| Formula | Symmetry | Case | Theory | Calculated VBM–CBM gap [eV] | measured |
|---|---|---|---|---|---|
| BaSrZr<sub>2</sub>O<sub>6</sub> | P4/mmm | +6.75% shear strain between [100] and [001] | GW (G0W0@PBE) | 4.38 | - |
| ordered Mg<sub>0.25</sub>Zn<sub>0.75</sub>O | P3m1 | +2.4% biaxial strain in the (0001) plane | PBE0+D3(BJ) | 3.51 | Mg0.25Zn0.75O (alloy, P63mc): band gap 3.83 eV (film, optical absorption) |
| marcasite-type ruthenium diantimonide | - | +2% biaxial strain in the (001) plane | B3LYP | 1.11 | unstrained RuSb2 (Pnnm): band gap 0.33 eV (electrical transport) |
| FePdCo2 | I4/mmm | -2.4% biaxial strain in the (001) plane | PBEsol | 0.00 | - |